DFT results

## monoclinic RhCu₃ (C2/m, no. 12)
r2SCAN meta-GGA results
computed band gap: 0.0 eV

## trigonal V₂O₂(CN₂) (P3̄m1, no. 164)
r2SCAN meta-GGA results
computed band gap: 0.8 eV

## monoclinic In₂HfI₄Br₂ (C2/m, no. 12)
HSE06 hybrid DFT results
computed band gap: 2.7 eV

## monoclinic C₁₆H₁₈O₄ (P2₁/c, no. 14)
HSE06 hybrid DFT results
computed band gap: 4.4 eV

## monoclinic K₂Na₂P₂S₆ (C2/m, no. 12)
HSE06 hybrid DFT results
computed band gap: 4.1 eV

## monoclinic Ni₆OF₁₁ (Cm, no. 8)
HSE06 hybrid DFT results
computed band gap: 2.9 eV

## hexagonal CdO (P6₃mc, no. 186)
HSE06 hybrid DFT results
computed band gap: 1.0 eV
expt.: CdO (Fm-3m): optical gap = 2.1 eV (mostly optical values, may exceed electronic gap)

## tetragonal Ca₃Fe₂O₅Cl₂ (I4/mmm, no. 139)
GW (G0W0@r2SCAN) results
computed band gap: 2.6 eV
expt.: band gap = 2.08 eV (ellipsometry)

## hexagonal TaRu₅ (P6̄2m, no. 189)
r2SCAN meta-GGA results
computed band gap: 0.0 eV

## rhombohedral Ta₂CSb₂ (R3̄m, no. 166)
r2SCAN+rVV10 results
computed band gap: 0.0 eV

## KLi6UO6 (R-3m)
HSE06 hybrid DFT results
computed band gap: 4.1 eV

## monoclinic Ba₃AuAs (C2/m, no. 12)
HSE06 hybrid DFT results
computed band gap: 0.0 eV

## CsTlHfBr6 (P-31c)
r2SCAN+rVV10 results
computed band gap: 3.6 eV

## monoclinic VTeI (P2₁/m, no. 11)
HSE06 hybrid DFT results
computed band gap: 1.0 eV

## monoclinic CaScAlSiO₆ (P2₁/c, no. 14)
HSE06 hybrid DFT results
computed band gap: 7.0 eV

## monoclinic C₁₀H₇N₃O₅Zn (Cc, no. 9)
HSE06 hybrid DFT results
computed band gap: 4.7 eV

## CoSnS (Pmn21)
HSE06 hybrid DFT results
computed band gap: 0.0 eV

## triclinic RbPtF₆ (P1̄, no. 2)
HSE06 hybrid DFT results
computed band gap: 1.5 eV

## orthorhombic Ag₂MgCr₂O₈ (Amm2, no. 38)
HSE06 hybrid DFT results
computed band gap: 2.4 eV

## tetragonal Pt₇SnGe₂ (I4/mmm, no. 139)
r2SCAN meta-GGA results
computed band gap: 0.0 eV

## tetragonal Mg₄CuAu (I422, no. 97)
r2SCAN meta-GGA results
computed band gap: 0.0 eV

## Ba2FeHfO6 (Fm-3m)
HSE06 hybrid DFT results
computed band gap: 0.0 eV

## monoclinic Li₄ScUO₆ (C2, no. 5)
HSE06 hybrid DFT results
computed band gap: 3.9 eV

## tetragonal ScNi₂IrB (P4/mmm, no. 123)
r2SCAN meta-GGA results
computed band gap: 0.0 eV